Computed values

1. CsRbTeF6 in P3: r²SCAN (remark: without LO-TO splitting) highest zone-center phonon frequency 523 cm⁻¹
2. V6SiAs in Pm-3: PET-MAD-S 1.6 (machine-learned potential) (remark: without LO-TO splitting) highest zone-center phonon frequency 362 cm⁻¹
3. YBS3 in C2/m, under biaxial strain of +0.75% in the (001) plane: GGA-PBEsol (remark: without LO-TO splitting) highest zone-center phonon frequency 681 cm⁻¹
4. Mg5TiSn2 in C222, on the lattice of Mg5TiAl2: r²SCAN (remark: without LO-TO splitting) highest zone-center phonon frequency 301 cm⁻¹
5. Hf2GeN in P63/mmc, +2.4% biaxial strain in the (0001) plane, other dimensions held: r²SCAN (remark: without LO-TO splitting) highest zone-center phonon frequency 479 cm⁻¹
6. ZnSnO3 in R32: rigid-ion Morse (force field) (remark: without LO-TO splitting) highest zone-center phonon frequency 771 cm⁻¹
7. CdZn2Se3 in P3m1, at 1.5 GPa: PET-OMat-S (machine-learned potential) (remark: without LO-TO splitting) highest zone-center phonon frequency 224 cm⁻¹
8. LuPO4 in P4/nbm: MACE-MPA-0 (machine-learned potential) (remark: without LO-TO splitting) highest zone-center phonon frequency 958 cm⁻¹ [experimental value: LuPO4 (I41/amd): highest zone-centre phonon 1069 cm⁻¹ (single crystal, polarized micro-Raman at room temperature)]
9. B2 NiMn in Pm-3m, +1.6% [110] uniaxial strain, lateral dimensions fixed: GGA-PBEsol (remark: without LO-TO splitting) highest zone-center phonon frequency 258 cm⁻¹
10. NbRhCu4 in F-43m, at 6 gigapascals: HSE12 (remark: without LO-TO splitting) highest zone-center phonon frequency 401 cm⁻¹
11. Hf2AlC MAX phase in P63/mmc: r²SCAN (remark: without LO-TO splitting) highest zone-center phonon frequency 600 cm⁻¹
12. YSeO3F in P21/m, [100] axis strained uniaxially by -1.5%: GGA-PBEsol (remark: without LO-TO splitting) highest zone-center phonon frequency 839 cm⁻¹
13. CsRbLi2Se2 in P4mm: SG4 (remark: without LO-TO splitting) highest zone-center phonon frequency 352 cm⁻¹
14. Ag4S3O3 in P1, under biaxial strain of +2% in the (100) plane: r²SCAN (remark: without LO-TO splitting) highest zone-center phonon frequency 515 cm⁻¹
15. Cu3Ni in Pm-3m: GGA-PBEsol (remark: without LO-TO splitting) highest zone-center phonon frequency 278 cm⁻¹
16. Ga4Al4P3As5 in Cm, constrained to the In4Al4P3As5 lattice: GGA-PBEsol (remark: without LO-TO splitting) highest zone-center phonon frequency 379 cm⁻¹
17. Ba3NiO4 in R-3c, [11-20] axis strained uniaxially by -2.4%: GGA-PBEsol (remark: without LO-TO splitting) highest zone-center phonon frequency 618 cm⁻¹
18. ZrNi2P2 in I4/mmm: HSEsol (remark: without LO-TO splitting) highest zone-center phonon frequency 501 cm⁻¹
19. α-quartz SiO2: r²SCAN (remark: without LO-TO splitting) highest zone-center phonon frequency 1163 cm⁻¹ [experimental value: highest zone-centre phonon 1157 cm⁻¹ (1.5 K, infrared reflectivity fit)]
20. VSb2 in I4/mcm, (110) in-plane biaxial strain of -3%, no out-of-plane cell relaxation: r²SCAN (remark: without LO-TO splitting) highest zone-center phonon frequency 282 cm⁻¹
21. YInSc2Al2N6 in Cm, sheared by +1.5% between the [001] and [010] axes: GGA-PBEsol (remark: without LO-TO splitting) highest zone-center phonon frequency 666 cm⁻¹
22. RhAsSe in P213, at 10 gigapascals: r²SCAN (remark: without LO-TO splitting) highest zone-center phonon frequency 303 cm⁻¹
23. Mg2ScNi3 in P4/mmm: HSE (remark: without LO-TO splitting) highest zone-center phonon frequency 339 cm⁻¹
24. Zr6Ga2Al in P-62m: PET-OMAD-S (machine-learned potential) (remark: without LO-TO splitting) highest zone-center phonon frequency 368 cm⁻¹